Computed values

Q: What does SevenNet-0 (machine-learned potential) give for ordered K0.5Li0.5TaO3 (C2) (-1% biaxial strain in the (010) plane)?
A: The volume per atom is 14.0 Å³/atom.

Q: What does MACE-MPA-0 (machine-learned potential) give for Ge2BiSb3Te8 (Pm)?
A: The volume per atom is 30.9 Å³/atom.

Task: estimate the DFT (PBE) result for Ge.
Answer: volume per atom 23.9 Å³/atom
As measured, it has a volume of 22.64 Å³/atom (298 K, diffraction).

Q: What does DFT (PBEsol) give for CdMnSe2 (R-3m)?
A: The volume per atom is 21.1 Å³/atom.

Q: What does DFT (r2SCAN) give for BiRuO3 (R3c) (+3% biaxial strain in the (0001) plane)?
A: The volume per atom is 12.4 Å³/atom.

Task: estimate the rigid-ion Morse (force field) result for Ba2SrTi3O9 (P3m1) (+2% uniaxial strain along [1-100]) (remark: doubtful).
Answer: volume per atom 12.7 Å³/atom

Q: What does MACE-MPA-0 (machine-learned potential) give for ordered In0.875Ga0.125As (Pm) (-1.5% biaxial strain in the (001) plane)?
A: The volume per atom is 28.4 Å³/atom.

Q: What does SevenNet-0 (machine-learned potential) give for Mo3CrN4 (P-6m2) (+1.6% biaxial strain in the (0001) plane)?
A: The volume per atom is 10.2 Å³/atom.

Task: estimate the PET-OMAD-S+D3(BJ) (machine-learned potential) result for KScHf2O6 (Amm2) (at 10 GPa).
Answer: volume per atom 12.6 Å³/atom

Q: What does DFT (PBE) give for hcp Tl (-1% biaxial strain in the (0001) plane) (remark: doubtful: the k-mesh, or the interpolation on it, may be too coarse)?
A: The volume per atom is 31.1 Å³/atom.
In experiments on unstrained Tl (P63/mmc), the volume is 28.57 Å³/atom (297 K, diffraction).

Q: What does Tersoff (force field) give for ordered Si0.5Ge0.5 (R-3m) (+1.5% uniaxial strain along [0001])?
A: The volume per atom is 21.5 Å³/atom.

Q: What does DFT (PBE) give for ordered GeS0.375Se0.25Te0.375 (C2/m) (at 3 GPa)?
A: The volume per atom is 22.1 Å³/atom.